Simulation summary

rhombohedral Ga3VO7 [R3m, #160] / DFT-r2SCAN / hole effective mass mh* harmonically averaged over directions: 2.028 mₑ
rhombohedral Pb5Se4Te [R3m, #160] / AM05 (remark: doubtful: it includes the strain energy of another functional's geometry) / E_form: -0.41 eV atom⁻¹
rhombohedral Cd8SeTe7 [R3m, #160] / PBEsol+D3 / theoretical direct gap Eg,dir: 0.440 eV
Zr3AlS [Cmcm] / r²SCAN+SOC / E_form: -1.00 eV atom⁻¹
C5Cl3MnO5Sn [P21/c], +1% biaxial strain in the (001) plane / r²SCAN+rVV10 / unit-cell parameter a: 13.94 angstrom / b-axis length: 13.06 angstrom / unit-cell edge length c: 12.71 angstrom / ρ_calc: 2.432 g/cm^3 / average nearest-neighbor distance: 1.507 angstrom / shortest Mn–X distance (X in the first shell): 1.820 angstrom [lab value: C5Cl3MnO5Sn (P21/c): a = 14.1, b = 13.38, c = 13.27 Å (crystal structure determination, on the paper's own axes)]
monoclinic GeCl3F3Si [C2/m, #12], at a pressure of 2 GPa / r²SCAN+rVV10+SOC / hole effective mass mh* harmonically averaged over directions: 1.363 mₑ
hematophanite (Pb4Fe3O8Cl), at a pressure of 3 GPa / DFT-PBEsol / average DOS within approximately ±0.4 eV of the Fermi level: 0.409 states/eV per atom / spin polarization around the Fermi energy: -67.05 % / largest local spin magnetic moment μ_spin: 3.479 Bohr magnetons [lab value: Pb4Fe3O8Cl (P4/mmm) at ambient pressure: ordered moment = 3.94 μB (for Fe, 10 K, neutron powder diffraction)]
monoclinic Fe2CoMn3 [P2/m, #10] / BLYP / average DOS within approximately ±0.4 eV of the Fermi level: 1.291 states/eV per atom / largest local spin magnetic moment μ_spin: 1.211 Bohr magnetons
triclinic C16H11IO [P1, #1], at a pressure of 1 GPa / HSE06+D3(BJ) / theoretical direct gap Eg,dir: 2.805 eV / hole effective mass mh* harmonically averaged over directions: 2.712 mₑ
orthorhombic C4H11NO2S [Pmn21, #31], [100], [001] shear strain component = +2.25% / HSE06+D3 / effective mass of electrons: 1.02 mₑ
UIr2Si2 [I4/mmm] / DFT-r2SCAN / E_form: -0.99 eV atom⁻¹
monoclinic Pb5CdSn2Te8 [Cm, #8] / PET-OMat-S (machine-learned potential) / E_form: -0.36 eV atom⁻¹
monoclinic ScAg2BiS4 [P2/m, #10] / DFT-HSE06 / theoretical bandgap energy: 1.63 eV
orthorhombic BaAg2SiSe2Te2 [Fmm2, #42] / DFT-PBEsol / E_form: -0.62 eV atom⁻¹
triclinic C24H16F4I2N2 [P-1, #2], +2.4% strain applied along the [010] axis / vdW-DF-cx (remark: doubtful) / hole effective mass mh* harmonically averaged over directions: 3.557 mₑ
ZrV5 [Cmmm] / DFT-PBEsol / average DOS within approximately ±0.2 eV of the Fermi level: 1.724 states/eV per atom
monoclinic MoTa2W5 [Pm, #6] / DFT-r2SCAN / ρ_calc: 17.55 g/cm^3 / average nearest-neighbor distance: 2.755 angstrom / unit-cell parameter a: 5.530 angstrom / b-axis length: 4.504 angstrom / unit-cell edge length c: 5.551 angstrom / conventional-cell β: 109.5 degrees
hexagonal RbKNaSb [P63mc, #186] / DFT-HSE06 / E_form: -0.48 eV atom⁻¹
Li3N [P6/mmm], +1% biaxial strain in the (0001) plane / GW (G0W0 from PBE) / theoretical bandgap energy: 1.75 eV [lab value: unstrained Li3N (P6/mmm): band gap = 2.2 eV (300 K)]
trigonal ZnCd3STe3 [P3m1, #156] / DFT-r2SCAN / atomic volume: 31.2 Å³/atom
monoclinic Sr2Ca2MgCdP4 [Cm, #8], +2% [100] uniaxial strain, lateral dimensions fixed / DFT-r2SCAN / theoretical bandgap energy: 1.53 eV
Ta2NbB4 [Immm] / PBEsol+DMFT / highest long-lived on-site d-electron moment in the paramagnetic (PM) phase: 0.047 Bohr magnetons / largest equal-time local magnetic moment of any d shell: 1.669 Bohr magnetons / ratio of the quasiparticle effective mass to the band mass: 1.022
tetragonal BaCu2O2 [I41/amd, #141], +3% equibiaxial strain in (001), other strain components zero / optB86b-vdW / theoretical bandgap energy: 1.37 eV
GeSeTe, sheet / vdW-DF-cx (remark: without LO-TO splitting) / maximum zone-center phonon frequency (no LO-TO splitting): 251 cm⁻¹